Calculated properties

compound, space group, system, theory, remark, result, experiment
Ba3Ru2O7, I4/mmm, -, SevenNet-0 (machine-learned potential), -, G_VRH 38.75 GPa; Young's modulus E in the Hill approximation 102.8 GPa; C11 135.4 GPa; C12 70.57 GPa; C13 79.13 GPa; C33 164.3 GPa, -
orthorhombic Nb2WMoO8, Cmm2, -, PET-OMat-S (machine-learned potential), doubtful: it relaxed to a cell whose proportions differ from the given one's by over 8%, G_VRH 74.71 GPa; Young's modulus E in the Hill approximation 198.6 GPa, -
Al4P3As, Amm2, -, GFN1-xTB (tight binding), -, G_VRH 35.75 GPa; Young's modulus E in the Hill approximation 91.60 GPa, -
monoclinic Cd2Hg2SeTe3, Cm, -, PET-MAD-S 1.6+D3(BJ) (machine-learned potential), -, G_VRH 10.51 GPa; Young's modulus E in the Hill approximation 29.12 GPa; isotropic Poisson ratio (VRH) 0.385; longitudinal acoustic velocity (polycrystalline average) 2.874 km s⁻¹; transverse acoustic velocity vT in polycrystalline form 1.244 km s⁻¹; Debye temperature (elastic) 130.1 K, -
orthorhombic LiScO2, Pnma, -, GGA-PBEsol, -, G_VRH 45.53 GPa; Young's modulus E in the Hill approximation 118.3 GPa; isotropic Poisson ratio (VRH) 0.299; longitudinal acoustic velocity (polycrystalline average) 7.251 km s⁻¹; transverse acoustic velocity vT in polycrystalline form 3.882 km s⁻¹, -
orthorhombic In2Ga2P3Sb, Amm2, -, GGA-PBEsol, doubtful, G_VRH 33.66 GPa; Young's modulus E in the Hill approximation 86.02 GPa; isotropic Poisson ratio (VRH) 0.278; Vickers hardness (empirical model) 5.083 GPa; longitudinal acoustic velocity (polycrystalline average) 4.723 km s⁻¹; transverse acoustic velocity vT in polycrystalline form 2.620 km s⁻¹, -
trigonal InGaSb2, P3m1, -, GGA-PBEsol, doubtful, G_VRH 21.41 GPa; Young's modulus E in the Hill approximation 55.50 GPa; C11 73.38 GPa; C12 36.12 GPa; C13 23.64 GPa; C33 95.35 GPa, -
trigonal SrMg2Bi2, P-3m1, lattice parameters set to CaMg2Bi2 values, SevenNet-l3i5 (machine-learned potential), -, G_VRH 15.06 GPa; Young's modulus E in the Hill approximation 40.74 GPa; C11 63.24 GPa; C12 36.55 GPa; C13 35.96 GPa; C33 70.25 GPa, -
trigonal CdHg2SeTe2, P3m1, -, r²SCAN, -, G_VRH 13.55 GPa; Young's modulus E in the Hill approximation 36.79 GPa; C11 65.92 GPa; C12 34.74 GPa; C13 29.17 GPa; C33 69.27 GPa, -
cubic K3SbTe4, I-43m, -, MACE-MPA-0 (machine-learned potential), -, G_VRH 2.89 GPa; Young's modulus E in the Hill approximation 7.94 GPa; C11 19.00 GPa; C12 5.87 GPa; C44 1.55 GPa, -
face-centered cubic Pd, -, -, PET-OMat-S (machine-learned potential), -, G_VRH 36.21 GPa; Young's modulus E in the Hill approximation 101.0 GPa; C11 178.4 GPa; C12 149.6 GPa; C44 65.79 GPa; isotropic Poisson ratio (VRH) 0.394, "shear modulus = 48.1 GPa (293 K), Young's modulus = 117 GPa (cold worked), C11 = 221 GPa (fcc, single crystal), C12 = 176 GPa (cubic, single crystal, 298 K, adiabatic), C44 = 71.73 GPa (single crystal, 300 K), Poisson's ratio = 0.393 (polycrystal, 291 K, cast)"
rocksalt AlAs, -, -, GFN1-xTB (tight binding), -, G_VRH 34.93 GPa; Young's modulus E in the Hill approximation 92.84 GPa; C11 201.6 GPa; C12 34.82 GPa; C44 17.73 GPa; isotropic Poisson ratio (VRH) 0.329, "AlAs (F-43m): shear modulus = 42.4 GPa, Young's modulus = 116 GPa; AlAs (zincblende, F-43m): Poisson's ratio = 0.26"
trigonal In8N5P3, P3m1, -, PET-OMat-S (machine-learned potential), -, G_VRH 35.97 GPa; Young's modulus E in the Hill approximation 94.47 GPa; C11 131.0 GPa; C12 55.93 GPa; C13 58.94 GPa; C33 150.8 GPa, -
silver subfluoride (Ag2F), P-3m1, -, SevenNet-0 (machine-learned potential), -, G_VRH 18.67 GPa; Young's modulus E in the Hill approximation 52.33 GPa; C11 103.0 GPa; C12 67.58 GPa; C13 80.22 GPa; C33 168.9 GPa, -
orthorhombic Ge5Sn7, Pmm2, -, PET-OMAD-S (machine-learned potential), -, G_VRH 22.06 GPa; Young's modulus E in the Hill approximation 57.20 GPa, -
tetragonal NbTa3O8, P4/mmm, -, MACE-MPA-0 (machine-learned potential), -, G_VRH 62.09 GPa; Young's modulus E in the Hill approximation 174.3 GPa; C11 382.9 GPa; C12 324.2 GPa; C13 202.2 GPa; C33 489.7 GPa, -
monoclinic Ga4PAs2Sb, Pm, -, PET-MAD-S 1.6 (machine-learned potential), -, G_VRH 38.86 GPa; Young's modulus E in the Hill approximation 96.47 GPa; isotropic Poisson ratio (VRH) 0.241; Vickers hardness (empirical model) 5.868 GPa; longitudinal acoustic velocity (polycrystalline average) 4.721 km s⁻¹; transverse acoustic velocity vT in polycrystalline form 2.757 km s⁻¹, -
tetragonal Tl2CrMnCl6, P4/mmm, -, PET-OMat-S (machine-learned potential), -, G_VRH 15.72 GPa; Young's modulus E in the Hill approximation 41.13 GPa; C11 56.72 GPa; C12 25.53 GPa; C13 24.09 GPa; C33 60.10 GPa, -
rhombohedral MgBr2, R-3m, -, PET-MAD-S 1.6+D3(BJ) (machine-learned potential), -, G_VRH 12.65 GPa; Young's modulus E in the Hill approximation 31.40 GPa; C11 64.11 GPa; C12 14.82 GPa; C13 5.65 GPa; C33 24.29 GPa, -
orthorhombic Ir2NiCoAl8, C222, -, MACE-MPA-0 (machine-learned potential), -, G_VRH 52.70 GPa; Young's modulus E in the Hill approximation 128.4 GPa; isotropic Poisson ratio (VRH) 0.218; longitudinal acoustic velocity (polycrystalline average) 4.724 km s⁻¹; transverse acoustic velocity vT in polycrystalline form 2.837 km s⁻¹; Debye temperature (elastic) 377.4 K, -
hexagonal InAlS3, P6_3/mmc, -, SevenNet-0 (machine-learned potential), -, G_VRH 21.89 GPa; Young's modulus E in the Hill approximation 59.93 GPa; C11 95.70 GPa; C12 72.83 GPa; C13 54.63 GPa; C33 133.0 GPa, -
Au2Na, Fd-3m, -, PET-MAD-S 1.6 (machine-learned potential), -, G_VRH 27.58 GPa; Young's modulus E in the Hill approximation 73.64 GPa; C11 99.37 GPa; C12 62.03 GPa; C44 35.82 GPa; isotropic Poisson ratio (VRH) 0.335, -
trigonal GaAl2B3Sb6, P3m1, -, MACE-MPA-0 (machine-learned potential), -, G_VRH 26.96 GPa; Young's modulus E in the Hill approximation 71.24 GPa; C11 90.80 GPa; C12 41.53 GPa; C13 52.07 GPa; C33 145.4 GPa, -
hexagonal Fe3C2Ge, P6_3/mmc, -, PET-OMat-S (machine-learned potential), -, G_VRH 37.56 GPa; Young's modulus E in the Hill approximation 105.2 GPa; C11 285.6 GPa; C12 156.1 GPa; C13 126.3 GPa; C33 220.5 GPa, -
rhombohedral Co2Cu3, R-3m, -, EAM (force field), -, G_VRH 55.28 GPa; Young's modulus E in the Hill approximation 146.6 GPa; C11 243.5 GPa; C12 104.9 GPa; C13 79.35 GPa; C33 246.7 GPa, -
GaAlAs2, P3m1, -, DFT-LDA, -, G_VRH 43.15 GPa; Young's modulus E in the Hill approximation 108.4 GPa; C11 137.7 GPa; C12 48.78 GPa; C13 33.49 GPa, -
trigonal Ga3PAs2, P3m1, lattice parameters set to In3PAs2 values, GFN1-xTB (tight binding), -, G_VRH 24.05 GPa; Young's modulus E in the Hill approximation 55.57 GPa; C11 60.16 GPa; C12 11.62 GPa; C13 8.76 GPa; C33 63.20 GPa, -
PbCd3Te4, R3m, -, SevenNet-0 (machine-learned potential), -, G_VRH 7.58 GPa; Young's modulus E in the Hill approximation 21.05 GPa; C11 42.93 GPa; C12 25.84 GPa; C13 24.19 GPa; C33 50.46 GPa, -
GaAl2As2Sb, P3m1, on the lattice of GaAl2P2Sb, PET-OMat-S (machine-learned potential), -, G_VRH 32.84 GPa; Young's modulus E in the Hill approximation 86.73 GPa; C11 129.2 GPa; C12 56.46 GPa; C13 51.27 GPa; C33 148.5 GPa, -
cubic Ga4SbAs3, P-43m, -, GFN1-xTB (tight binding), -, G_VRH 25.20 GPa; Young's modulus E in the Hill approximation 65.89 GPa; C11 81.35 GPa; C12 44.74 GPa; C44 31.22 GPa; isotropic Poisson ratio (VRH) 0.307, -
cubic CdS, F-43m, -, PET-OMat-S (machine-learned potential), -, G_VRH 18.35 GPa; Young's modulus E in the Hill approximation 49.40 GPa; C11 67.60 GPa; C12 46.46 GPa; C44 26.53 GPa; isotropic Poisson ratio (VRH) 0.346, "CdS (P63mc): shear modulus = 15 GPa, Young's modulus = 45 GPa, Poisson's ratio = 0.38"
monoclinic Ti2AgAl5, P2, -, PET-OMat-S (machine-learned potential), -, G_VRH 29.25 GPa; Young's modulus E in the Hill approximation 79.62 GPa; isotropic Poisson ratio (VRH) 0.361; longitudinal acoustic velocity (polycrystalline average) 5.633 km s⁻¹; transverse acoustic velocity vT in polycrystalline form 2.626 km s⁻¹; Debye temperature (elastic) 345.3 K, -